Simulation summary

According to DFT (PBEsol), ScLiGa<sub>2</sub> in R-3m (on the lattice of ScCuGa2) has a resistivity from phonons at 300 K (in the basal plane) of 23.77 μΩ cm, a resistivity from phonons at 300 K (along c) of 22.72 μΩ cm, an electron-phonon coupling constant λ of 0.372 and an electrons' mean free path at 300 K of 6.951 nm.
At the r2SCAN meta-GGA level, MoRhP in P-62m (remark: doubtful) shows a resistivity from phonons at 300 K (in the basal plane) of 89.26 μΩ cm, a resistivity from phonons at 300 K (along c) of 85.97 μΩ cm, an electron-phonon coupling constant λ of 0.356 and an electrons' mean free path at 300 K of 3.827 nm.
According to r2SCAN meta-GGA, YZn<sub>2</sub>Al in R-3m has a resistivity from phonons at 300 K (in the basal plane) of 22.32 μΩ cm, a resistivity from phonons at 300 K (along c) of 28.38 μΩ cm, an electron-phonon coupling constant λ of 0.552 and an electrons' mean free path at 300 K of 5.334 nm.
Experiment gives RuO2 (P42/mnm) a resistivity of 50 μΩ cm (approximate value) and a resistivity of 36 μΩ cm (along c, 295 K, AC four-probe). According to DFT (PBEsol), rutile ruthenia has a resistivity from phonons at 300 K (in the basal plane) of 38.56 μΩ cm, a resistivity from phonons at 300 K (along c) of 40.30 μΩ cm, an electron-phonon coupling constant λ of 0.899 and an electrons' mean free path at 300 K of 4.355 nm.